{"formula": "Ir3CuAl4", "sg": "P4/mmm", "xc": "optPBE-vdW", "remark": "without LO-TO splitting", "highest phonon wavenumber at q = 0 (without LO–TO splitting) [cm⁻¹]": 413}
{"formula": "LaPtSn", "sg": "P-6m2", "case": "-1.2% biaxial strain in the (11-20) plane", "xc": "r2SCAN", "remark": "without LO-TO splitting", "highest phonon wavenumber at q = 0 (without LO–TO splitting) [cm⁻¹]": 175}
{"formula": "Cs2I4InTl", "sg": "P2/m", "xc": "PET-OMat-S (machine-learned potential)", "remark": "without LO-TO splitting", "highest phonon wavenumber at q = 0 (without LO–TO splitting) [cm⁻¹]": 65}
{"formula": "As2SSn2Te4", "sg": "P-3m1", "case": "on the lattice of Sn2Sb2STe4", "xc": "LDA", "remark": "without LO-TO splitting", "highest phonon wavenumber at q = 0 (without LO–TO splitting) [cm⁻¹]": 193}
{"formula": "Rb4SSe", "sg": "P4/mmm", "case": "+1% biaxial strain in the (001) plane, other dimensions held", "xc": "WC", "remark": "without LO-TO splitting", "highest phonon wavenumber at q = 0 (without LO–TO splitting) [cm⁻¹]": 152}
{"formula": "Ba3Cd3SbAs2H3", "sg": "R3", "case": "on the lattice of Ba3Mg3SbAs2H3", "xc": "r2SCAN", "remark": "without LO-TO splitting", "highest phonon wavenumber at q = 0 (without LO–TO splitting) [cm⁻¹]": 1058}
{"formula": "Hf3N4", "sg": "C2/m", "xc": "PBEsol", "remark": "without LO-TO splitting", "highest phonon wavenumber at q = 0 (without LO–TO splitting) [cm⁻¹]": 755}
{"formula": "BiVO4", "sg": "Pbcn", "xc": "PBEsol", "remark": "without LO-TO splitting", "highest phonon wavenumber at q = 0 (without LO–TO splitting) [cm⁻¹]": 872, "measured": "BiVO4 (monoclinic scheelite (clinobisvanite), C2/c): highest zone-centre phonon = 826 cm⁻¹ (powder, Raman spectroscopy)"}
{"formula": "CuHfSn", "sg": "P6_3mc", "case": "+2% uniaxial strain along [1-100], other dimensions held", "xc": "r2SCAN", "remark": "without LO-TO splitting", "highest phonon wavenumber at q = 0 (without LO–TO splitting) [cm⁻¹]": 200}
{"formula": "B1 CTa", "case": "-1.5% uniaxial strain along [111]", "xc": "HSE06", "remark": "without LO-TO splitting", "highest phonon wavenumber at q = 0 (without LO–TO splitting) [cm⁻¹]": 584}
{"formula": "Sb4Se3", "sg": "R-3m", "xc": "optPBE-vdW", "remark": "without LO-TO splitting", "highest phonon wavenumber at q = 0 (without LO–TO splitting) [cm⁻¹]": 187}
{"formula": "AlLu2O6Y", "sg": "R-3", "case": "on the lattice of La2YAlO6", "xc": "PET-MAD-S 1.6+D3(BJ) (machine-learned potential)", "remark": "without LO-TO splitting", "highest phonon wavenumber at q = 0 (without LO–TO splitting) [cm⁻¹]": 622}
{"formula": "BaSr3Zn2", "sg": "P4mm", "case": "+2% uniaxial strain along [001], other dimensions held", "xc": "PBEsol", "remark": "without LO-TO splitting", "highest phonon wavenumber at q = 0 (without LO–TO splitting) [cm⁻¹]": 112}
{"formula": "Ba3Lu4O9", "sg": "R32", "case": "+3.6% shear strain between [11-20] and [1-100]", "xc": "r2SCAN", "remark": "without LO-TO splitting", "highest phonon wavenumber at q = 0 (without LO–TO splitting) [cm⁻¹]": 691}
{"formula": "AlO6Pb2Ta", "sg": "Fm-3m", "case": "at 4.5 GPa", "xc": "GAM", "remark": "without LO-TO splitting", "highest phonon wavenumber at q = 0 (without LO–TO splitting) [cm⁻¹]": 793}
{"formula": "AlGeTi4", "sg": "I422", "xc": "r2SCAN", "remark": "without LO-TO splitting", "highest phonon wavenumber at q = 0 (without LO–TO splitting) [cm⁻¹]": 423}